Computed values

Crystal & Space group & Case & Theory & Remark & EA [eV] & experimental value \\
\hline
zinc-blende ZnS (110) & - & 7.7 Å film & LDA & - & 3.9 & electron affinity 3.8 eV ((110) face, photoemission ionisation energy minus band gap) \\
P-AuBr & - & freestanding sheet, 3 layers & r2SCAN+D3(BJ) & - & 3.5 & - \\
ordered InSe$_{0.5}$S$_{0.5}$ & R3m & freestanding sheet, 1 layer & optB88-vdW & doubtful & 4.5 & - \\
Ge$_{2}$Sc$_{2}$SeTe$_{4}$ (010) & Cm & 8.6 Å film & r2SCAN & - & 3.9 & - \\
B1 AlN (110) & - & 10.0 Å film & LDA & - & 3.6 & AlN (wurtzite, P63mc): electron affinity 1.9 eV (298 K) \\
Ga$_{2}$NAs (11$\bar{2}$0) & R3m & 7.2 Å film & PBEsol & - & 4.0 & - \\
hexagonal CdTe (11$\bar{2}$0) & - & 4.7 Å film & PBE & - & 3.4 & CdTe (cubic, F-43m): electron affinity 4.28 eV \\
SnPt$_{2}$S$_{6}$ & P$\bar{3}$1m & freestanding sheet, 1 layer & optB88-vdW & - & 4.7 & - \\
ordered Zr$_{0.25}$Ti$_{0.75}$O$_{2}$ (010) & Cmmm & 9.8 Å film & PBE & - & 5.4 & - \\
K$_{3}$AuGe$_{4}$ (100) & Pmmn & 13.1 Å film & r2SCAN & - & 2.4 & - \\
In$_{4}$AlPAs$_{4}$ (11$\bar{2}$0) & R3m & 8.6 Å film & PBE & - & 4.0 & - \\
beta-NaFeO2-type ZnGeN$_{2}$ (010) & - & 9.6 Å film & PBEsol & - & 4.4 & - \\
ilmenite CdTiO$_{3}$ (10$\bar{1}$1) & - & 4.3 Å film & PBEsol & - & 3.5 & - \\
α-SnSe & Pnma & freestanding sheet, 2 layers & optB88-vdW & - & 3.7 & SnSe (orthorhombic (GeS-type, Pnma)): electron affinity 4.03 eV ((100) face, photoemission plus optical absorption) \\
Li$_{2}$AuP (0001) & P6$_{3}$/mmc & 3.9 Å film & r2SCAN+SOC & - & 1.4 & - \\
wurtzite InP (11$\bar{2}$0) & - & 8.4 Å film & PBE & - & 4.0 & InP (F-43m): electron affinity 4.4 eV (300 K) \\